## Ag (elemental silver)
GFN1-xTB (tight binding) results
K0: 112 GPa
expt.: bulk modulus = 103.6 GPa (single crystal, from (C11+2C12)/3, ultrasonic)

## elpasolite dipotassium sodium aluminum hexafluoride, (111) in-plane biaxial strain of -2%
PET-MAD-S 1.6 (machine-learned potential) results
average volume per atom: 12.9 Å³ per atom
expt.: unstrained K2NaAlF6 (Fm-3m): volume = 13.36 Å³/atom (diffraction)

## WS2 (tungsten disulphide), freestanding sheet
HSE results
calculated direct band gap: 2.281 eV

## Ca3P2 [P-3m1], -2% uniaxial strain along [11-20]
PBE0 results
calculated direct band gap: 3.324 eV

## Ge3Ni4Si [Pmn21, orthorhombic], uniaxial strain ∥ [001]: +1.5%
GGA-PBEsol results
average volume per atom: 12.9 Å³ per atom

## Al5In3Sb8 [P3m1, trigonal]
r²SCAN results
ρ: 4.776 g/cm3
average distance from each atom to its closest neighbor: 2.713 angstrom
a-axis lattice constant: 4.455 angstrom
length of lattice vector c: 29.40 angstrom
average distance from the Sb site to its 4 nearest neighbors: 2.739 angstrom

## InS, sheet, -1.2% uniaxial strain along a shortest lattice vector
HSE results
calculated band gap: 2.93 eV

## NaCrO2 (sodium chromium oxide) [C2/m, monoclinic], (001) in-plane biaxial strain of +3%
PET-OMat-S (machine-learned potential) results
average volume per atom: 11.3 Å³ per atom

## Zn3CdS2SeTe [Cm], +1% biaxial strain in the (001) plane
r²SCAN results
average volume per atom: 24.2 Å³ per atom

## SSeW [P-3m1, trigonal]
HSE06@PBE results
calculated band gap: 1.16 eV
expt.: SSeW (P3m1): optical gap = 1.89 eV (film, 1 layer, 4 K, reflectance contrast and photoluminescence)

## Nb2O9Sr3Ti [P-3m1, trigonal]
GGA-PBEsol results
average volume per atom: 12.6 Å³ per atom

## In4SSe3 [P3m1, trigonal], 0% unlike-species pairs, P3m1 ordering
PBE+D3 results
remark: doubtful: it includes the strain energy of another functional's geometry
E_f: -0.54 eV atom⁻¹